crystal; space group; case; theory; remark; E_vac − EF [eV]; measured
Cu(100) under 3% of biaxial tension; -; -; RPBE; -; 4.27; -
(111) orthorhombic ScSi surface; #63; outer planes as cut: Sc/Sc/Si/Si at depths of 0.0/0.6/0.7/2.5 Å, axes: 4.0 × 9.9 × 3.7 Å; r²SCAN+rVV10//rev-vdW-DF2; not checked against measurements; 3.03; -
(111) orthorhombic TiSi surface; #62; outer planes as cut: Ti/Si/Ti/Si at depths of 0.0/0.3/0.4/1.0 Å, axes: 6.5 × 3.6 × 5.0 Å; rev-vdW-DF2; not checked against measurements; 3.95; -
(331) cubic NiSi2 surface; #225; outer planes as cut: Si/Si/Ni/Si at depths of 0.0/0.6/0.9/1.2 Å; r²SCAN+rVV10//rev-vdW-DF2; not checked against measurements; 5.06; NiSi2 (Fm-3m): work function 5.03 eV
pseudomorphic Cu bilayer on the Co(0001) surface; -; -; r²SCAN+rVV10; the added element's arrangement is assumed; 4.90; -
hexagonal Ru; #194; triangular Ru island of 10 atoms on the (0001) surface, unreconstructed, one layer high on the crystal's own sites, 6×6 cell, bounded by A steps (square microfacets); PBEsol; -; 4.68; -
MoSi2; I4/mmm; (103) surface, axes: 3.2 × 3.2 × 7.9 Å; RPBE//rev-vdW-DF2; not checked against measurements; 4.44; MoSi2 (I4/mmm): work function 4.73 eV
(012) orthorhombic Ni2Si surface; #62; outer planes as cut: Ni/Ni/Ni/Ni at depths of 0.0/0.1/0.5/0.6 Å, axes: 5.0 × 3.7 × 7.0 Å; RPBE//rev-vdW-DF2; not checked against measurements; 4.53; Ni2Si (Pnma): work function 4.94 eV
Rh2Si; Pnma; (111) surface, outer planes as cut: Si/Rh/Rh/Rh at depths of 0.0/0.6/0.8/1.0 Å, axes: 5.5 × 3.9 × 7.4 Å; RPBE//rev-vdW-DF2; not checked against measurements; 4.61; -
(110) CoSi2 surface; -; fluorite structure, unreconstructed, terrace ending in a whole Si-Co-Si layer, vicinal to (111), third lowest-energy edge termination in PBEsol at midway chemical potentials, whose least coordinated atom is Co with 4 neighbours, with 1 fewer Si atom per period than the crystal and its terraces would have; PBEsol; not checked against measurements; 4.47; -
Ir(111) with a 0.25 ML sulfur adlayer; -; -; PBEsol; the added element's arrangement is assumed; 5.09; -
(131) orthorhombic TiSi2 surface; #70; outer planes as cut: TiSi2/TiSi/Si/TiSi2 at depths of 0.0/1.7/1.8/2.3 Å, axes: 4.8 × 8.3 × 8.5 Å; rev-vdW-DF2; "not checked against measurements; the surface reconstructs far from this termination"; 4.17; TiSi2 (Fddd): work function 4 eV (approximate mid-value of reported values)
WSi2; I4/mmm; (102) surface, outer planes as cut: Si/W/Si/Si at depths of 0.0/0.4/0.8/1.2 Å, axes: 3.2 × 3.2 × 7.9 Å; optB88-vdW//rev-vdW-DF2; not checked against measurements; 4.87; WSi2 (I4/mmm): work function 4.62 eV
(110) cubic Mo3Si surface; #223; outer planes as cut: Mo2/Mo2/Si2/Mo2 at depths of 0.0/0.9/1.7/2.6 Å; rev-vdW-DF2; not checked against measurements; 4.84; -
cubic AlRu; #221; (6 -1 1) face, unreconstructed, vicinal to Al-ended (100), second lowest-energy edge termination in PBEsol at midway chemical potentials, whose least coordinated atom is Al with 4 neighbours, with 1 more Al atom per period than the crystal and its terraces would have; LDA on rescaled PBEsol geometries; not checked against measurements; 3.77; -
(110) cubic Mo surface; #229; unreconstructed; PBEsol; not checked against measurements; 4.66; work function 4.95 eV ((110) face)